Simulation summary

| compound | symmetry | experimental value | method | B_0 [GPa] |
|---|---|---|---|---|
| orthorhombic BiFe2SbO6 | Cmc21 | - | r2SCAN+U | 68 |
| monoclinic CoGeS3 | Cc | - | r²SCAN | 36 |
| cubic Ba21Bi8Br18 | Fm-3m | - | r²SCAN | 16 |
| trigonal Li2NiO2 | P-3m1 | - | r2SCAN+U | 129 |
| hexagonal Sc3BeC2H2F | P63mc | - | r²SCAN | 119 |
| trigonal Li2Mn3GeO6 | P-31m | - | r2SCAN+U | 111 |
| tetragonal Co4Pd6Pt4Zn | I4/mmm | - | GGA-PBEsol | 226 |
| orthorhombic ordered Ba0.25Sr1.75TiTcO6 | Pmmm | - | r²SCAN | 189 |
| half-Heusler TiNiSn | F-43m | bulk modulus = 124.9 GPa | r²SCAN | 137 |
| orthorhombic manganese uranate | Imma | - | r2SCAN+U | 93 |
| hexagonal Re4OsC | P-6m2 | - | r²SCAN | 411 |
| monoclinic MoMn5C3 | Cm | - | r²SCAN | 168 |
| cubic ZrTaOs2 | Pm-3m | - | r²SCAN | 252 |
| rock-salt lanthanum arsenide | Fm-3m | bulk modulus = 92 GPa | r2SCAN+rVV10 | 72 |
| hexagonal Cr3Fe3Ga2B | P-62m | - | r²SCAN | 127 |
| Mn2Ga2AlSi | Pmm2 | - | r²SCAN | 76 |